compound & space group & case & expt. & functional & remark & result \\
\hline
Mg2Ge2PSb3 & C2, #5 & - & - & PBEsol+D3 & - & electron effective mass m* 0.06 m_e \\
Nb3KO8 & Cmcm, #63 & point defect S(O) (site 4 of 5), 6.25% S doping & undoped Nb3KO8 (Cmcm): band gap = 3.7 eV (powder) & DSH & - & calculated width of the largest electronic gap close to E_F 4.024 eV; calculated energy of the lowest unoccupied state relative to the highest occupied state 4.024 eV \\
SrCa2Pd2 & P4/mbm & (100) surface, 11.8 Å film & - & r²SCAN+SOC & doubtful & mean density of states in a window of roughly ±0.2 eV centred on E_F 0.361 states/eV per atom \\
TlCa3N & Pm-3m, #221 & point defect Cd(Ca), 1/24 substitution & - & BEEF-vdW & doubtful & mean density of states in a window of roughly ±0.4 eV centred on E_F 0.650 states/eV per atom \\
Sr2CuSi & R3m & (11-20) surface, 6.2 Å film & - & r2SCAN & - & mean density of states in a window of roughly ±0.2 eV centred on E_F 0.488 states/eV per atom \\
RhRuCa2O6(1 1 0) surface & C2/m, #12 & 5.9-Å-thick slab & - & WC & - & mean density of states in a window of roughly ±0.2 eV centred on E_F 0.494 states/eV per atom; spin polarization near the Fermi level 23.35 %; max. atomic spin moment m_s 0.766 μ_B \\
Mg2SnSiP4 & I-4 & (100) surface, 14.5 Å film & - & TASK & - & calculated electronic band gap 1.74 eV \\
Ni2La2GeSi & P4mm, #99 & point defect Zn(Si), 1/4 substitution & - & PBEsol & - & mean density of states in a window of roughly ±0.4 eV centred on E_F 0.804 states/eV per atom \\